Computed values

crystal  space group  system  functional  remark  E_vac − E_CBM [eV]  experiment
BiSbTe3  R3m  sheet, 3 layers  PBE+D3  doubtful  4.35  -
M'-type yttrium orthotantalate  -  (010) surface plane, 16.3 Å film  HSE06@PBE  -  2.80  -
trisilicon tetranitride  -  (0001) slab, about 7 Å thick, with Sb for the outermost N  DFT-PBEsol  -  3.55  -
Pb2SSe  P4/nmm  (100) surface, 6.4 Å film  DFT-PBEsol  -  3.99  -
ordered AlP0.75As0.25  R3m  (11-20) surface plane, 9.8 Å film  DFT-r2SCAN  -  4.60  -
CsLiBr2  P4/nmm  (100) surface, 15.7 Å film  HSE06@PBE  -  1.50  -
GaAl2Sb2As  Imm2  (100) surface, 6.4 Å film  DFT-r2SCAN  -  4.81  -
As2S3  P21/c  sheet, 1 layer  PBE+D3(BJ)  -  3.81  -
bismuth tellurium iodide  P3m1  two-dimensional (2D) nanosheet, 1 layer  r2SCAN+D3(BJ)  doubtful  4.33  -
BiSbTeSe2  -  two-dimensional (2D) nanosheet  PBE+D3(BJ)  doubtful  5.26  -
GaAl2P3  P3m1  (11-20) surface plane, 5.8 Å film  HSE06@PBE  -  4.92  -
SiSSe  P3m1  two-dimensional (2D) nanosheet, 4 layers  r2SCAN+rVV10  doubtful  4.92  -
LiAlO2  P41212  (001) surface, 6.3 Å film  DFT-PBEsol  -  2.53  -
Ba2HfO4  I4/mmm  (001) surface plane, 20.3 Å film  DFT-PBE  -  0.94  -
wurtzite InSb  P63mc  (10-10) surface, 15.7 Å film  DFT (LDA)  -  4.30  InSb (F-43m): electron affinity = 4.59 eV
Sb2SeTe2  R3m  two-dimensional (2D) nanosheet, 1 layer  PBE+D3(BJ)  doubtful  4.00  -